Simulation summary

1. YZrIn (P6_3/mmc, No. 194): hybrid DFT (HSE06) density of electronic states g(E) within roughly 0.2 eV on either side of the Fermi level 1.070 states/eV per atom
2. AgInTe2 (I-42m), +1% biaxial strain in the (110) plane: GW (G0W0 from r2SCAN) calculated bandgap energy 1.81 eV [experiment: unstrained AgInTe2 (I-42d): band gap 0.96 eV]
3. LaPdGa2Al4 (P4/mmm, No. 123): DFT (PBEsol) intrinsic resistivity at 300 K 16.7 uOhm cm
4. ReMoS4 (Amm2, No. 38): rVV10 (remark: without LO-TO splitting) highest optical phonon frequency at Γ 390 cm⁻¹